DFT results

PET-OMAD-S+D3(BJ) (machine-learned potential) predicts that CdHfN2 (P3m1) has a cell volume per atom of 13.1 A^3/atom. GGA-PBEsol predicts that TiIn2AlO6 (R3) (+2% biaxial strain in the (0001) plane) has a cell volume per atom of 11.0 A^3/atom. HSE predicts that LaHfNbO₆ (P312) has a cell volume per atom of 14.2 A^3/atom. r²SCAN+D3(BJ) gives Ta2WS4Se2 (P3m1) a cell volume per atom of 20.3 A^3/atom. GGA-PBEsol gives Mn3Fe2Co2 (Fmmm) (+1.6% uniaxial strain along [001]) a cell volume per atom of 10.8 A^3/atom. GGA-PBEsol predicts that ZnMoO₃ (R3c) has a cell volume per atom of 10.6 A^3/atom. WC predicts that D022 vanadium trialuminide (I4/mmm) (under biaxial strain of -1% in the (110) plane) has a cell volume per atom of 14.3 A^3/atom. GAM gives scandium monotelluride (P6₃/mmc) a cell volume per atom of 26.2 A^3/atom. Experimentally, it has a volume of 24.71 Å³/atom (293 K, diffraction).